Simulation summary

Task: estimate the DFT-PBE result for trigonal CdHg2STe2 (11-20) (#156) (4.5 Å slab).
Answer: computed min. direct gap 1.559 eV

Task: estimate the LAK result for tetragonal lithium aluminum oxide (#92).
Answer: computed min. direct gap 5.652 eV

Q: What does HSE06@PBE give for tetragonal lithium nitride hydride (110) (#88) (3.4 Å slab)?
A: The computed min. direct gap is 2.275 eV.

Task: estimate the DFT-r2SCAN result for rhombohedral lithium antimonate (11-20) (#148) (7.8 Å slab).
Answer: computed min. direct gap 2.730 eV

Q: What does PBEsol+D3 give for tetragonal LAO (100) (#140) (10.8 Å slab)?
A: The computed min. direct gap is 3.663 eV.
In experiments on bulk LaAlO3 (perovskite, R-3c), the band gap is 5.6 eV.

Task: estimate the DFT-PBEsol result for orthorhombic zirconium titanate (#31).
Answer: computed min. direct gap 3.426 eV
Measurements on ZrTiO4 (alloy, Pbcn) find a band gap of 3.65 eV (diffuse reflectance at room temperature).

Task: estimate the MS2 result for a (110)-oriented slab of gallium(III) nitride (thickness ≈ 11 Å, Al substituted for the outermost Ga).
Answer: computed min. direct gap 2.043 eV

Q: What does DFT-r2SCAN give for monoclinic sodium antimonite (#15)?
A: The computed min. direct gap is 1.761 eV.

Q: What does PBE0@PBE give for a nanosheet of skippenite (Bi2Se2Te) (#166) (3L)?
A: The computed min. direct gap is 1.603 eV.
Measurements on bulk Bi2Se2Te (alloy, R-3m) find a band gap of 0.25 eV (ARPES at 10-80 K).

Task: estimate the DFT-HSE06 result for tetragonal AgCuIn2S4 (#82).
Answer: computed min. direct gap 1.236 eV

Q: What does GLLB-SC give for diamond cubic silicon (111) (12.6 Å thick hydrogen-passivated film)?
A: The computed min. direct gap is 2.480 eV.
Measurements on bulk Si (Fd-3m) find a smallest direct gap of 3.5 eV (single crystal, approximate).

Q: What does HSE06@PBE give for rhombohedral NaInSe2 (11-20) (#166) (4.0 Å slab)?
A: The computed min. direct gap is 3.048 eV.